r²SCAN run on Pb8S4Se3Te (P-1), neutral Se vacancy (site 2 of 2), 32-atom cell, from the pure elements finished: E_form = 2.6 eV
mTASK run on intermetallic BaZnAl3 (I4mm), Sn_{Al} defect (5-fold site), 1 in 15 finished: density of electronic states g(E) within roughly 0.4 eV on either side of the Fermi level = 0.261 states/eV per atom
r²SCAN run on Na2Li2NpO5 (sodium lithium neptunium oxide) (Cm) finished: highest spin moment of any atom = 1.247 μ_B
GGA-PBEsol run on anticotunnite Mg2Si, Sn_{Mg} defect (12-fold site), 1 in 16 finished: substitution energy E_sub = 0.6 eV
DFT-LDA run on Ba2Ga3Al4Ge (P-4m2), Cu substituting for Ge, 1 in 4 finished: density of electronic states g(E) within roughly 0.4 eV on either side of the Fermi level = 0.292 states/eV per atom
r²SCAN+rVV10 run on Rb2MnBr4 (rubidium manganese bromide) (I4/mmm), Cl_{Br} defect (next to 1 Mn), 1 in 16 finished: total magnetization of the cell = 0.000 μ_B, highest spin moment of any atom = 4.523 μ_B
r²SCAN run on Zr3GeO(110) surface (Cmcm), 6.7 Å film finished: surface formation energy = 1.9 J/m²
GGA-PBEsol run on Co2AuTe4 (cobalt gold telluride) (I41/amd) finished: cell parameter a = 7.636 Å, lattice parameter c = 10.79 Å
r²SCAN+SOC run on intermetallic Rh5In6(001) surface (Immm), 6.8 Å film finished: vacuum work function = 4.5 eV
HSE run on scheelite-type ZrGeO4, Ni_{Zr} defect, 1 in 4 finished: cell parameter a = 4.798 Å, lattice parameter c = 10.67 Å, average distance from the impurity site to the 8 nearest atoms = 2.193 Å, atomic volume change ΔΩ/Ω_0 = -1.623 %
GGA-PBEsol run on intermetallic Ca3Y (P4/nmm) finished: density of electronic states g(E) within roughly 0.4 eV on either side of the Fermi level = 1.271 states/eV per atom
r²SCAN run on Cs2NiCl5 (cesium nickel chloride) (I4mm), (100) facet, 7.2 Å film finished: valence band maximum below the vacuum level = 6.6 eV
HSE run on intermetallic AuSnBi(11-20) surface (P3m1), 8.4 Å film finished: calculated energy band gap = 0.0 eV
HSE run on intermetallic Nb2IrAl3, (10-10) thin film, about 9 Å thick (on the ordered crystal's own axes), with Ga for the outermost Al finished: vacuum work function = 3.9 eV
GGA-PBEsol run on B5PAs3Sb (R3m), (11-20) surface, 3.4 Å film finished: surface formation energy = 1.1 J/m²
r²SCAN run on intermetallic Ti7NbMo2Ni2 (I4mm) finished: calculated energy band gap = 0.0 eV
r²SCAN run on intermetallic Ag5In3 (P3m1) finished: cell parameter a = 3.111 Å, lattice parameter c = 19.07 Å
EAM (force field) run on intermetallic TaCo3(0001) surface (P63/mmc), 10.3 Å film finished: surface formation energy = 2.0 J/m²
HISS run on ordered Cd0.25Hg0.75S0.5Te0.5(11-20) surface (R3m), 6.6 Å film (remark: doubtful: it includes the strain energy of another functional's geometry) finished: surface formation energy = 0.2 J/m²
PBEsol+DMFT run on MoCo3 (Pmmn), (001) surface, 8.8 Å film finished: largest persistent d-electron local moment in the paramagnet = 0.900 μ_B, largest instantaneous d-shell moment m_inst = 1.862 μ_B, quasiparticle mass enhancement = 1.861
r²SCAN run on Pb4SnTe5 (lead tin telluride) (I4/mmm), (110) facet, 9.6 Å film finished: surface formation energy = 0.2 J/m²
HSE run on ordered Hf0.2Zr0.8C(110) surface (I4/mmm), 7.0 Å film (remark: doubtful: it includes the strain energy of another functional's geometry) finished: surface formation energy = 1.8 J/m²
GGA-PBEsol run on intermetallic CoPd3 (P63/mmc) finished: density of electronic states g(E) within roughly 0.4 eV on either side of the Fermi level = 1.395 states/eV per atom, near-E_F spin polarization = -61.83 %, highest spin moment of any atom = 2.071 μ_B, alloy formation energy referenced to the P63/mmc phases of cobalt and palladium = 30.88 meV per atom [measured: CoPd3 (alloy, Fm-3m): ordered moment = 2 μB (for Co, neutron diffuse scattering)]
HSE12s run on intermetallic Nb3In (Pm-3n), Mn_{Nb} defect, 1 in 24 finished: density of electronic states g(E) within roughly 0.4 eV on either side of the Fermi level = 0.881 states/eV per atom, near-E_F spin polarization = -2.39 %, total magnetization of the cell = 5.012 μ_B, highest spin moment of any atom = 4.488 μ_B
r²SCAN run on intermetallic RuPt6Pd (P4/mmm), neutral Va_{Pd} defect, 32-atom cell, from the pure elements finished: E_form = 0.9 eV
GGA-PBEsol run on intermetallic Mg2RuGa (P63/mmc) finished: incompressibility = 92 GPa
HSE run on intermetallic Ca2Rh3Zn (R-3m), Li_{Zn} defect, 1 in 4 finished: density of electronic states g(E) within roughly 0.4 eV on either side of the Fermi level = 0.459 states/eV per atom
GGA-PBEsol run on ordered LaCu2As0.5P1.5 (Amm2) finished: volume = 17 Å3/atom
PET-OMat-S (machine-learned potential) run on ZrMoSi (zirconium molybdenum silicide) (Pnma), (010) facet, 7.0 Å film finished: surface formation energy = 2.4 J/m²
AM05+U run on titanite-type CaGe2O5 (C2/c), K_{Ca} defect, 1 in 4 finished: total magnetization of the cell = 0.999 μ_B, highest spin moment of any atom = 0.550 μ_B
RS-DDH run on ordered WS0.5Se0.5Te (P3m1), neutral Va_{W} defect (next to 3 S and 3 Te), 24-atom cell (remark: doubtful) finished: calculated max. energy gap near E_F = 0.216 eV, calculated ε(lowest unoccupied) − ε(highest occupied) = 0.216 eV
DFT-LDA run on intermetallic La3TiBi5 (P63/mcm), Ca_{La} defect, 1 in 12 finished: density of electronic states g(E) within roughly 0.4 eV on either side of the Fermi level = 0.398 states/eV per atom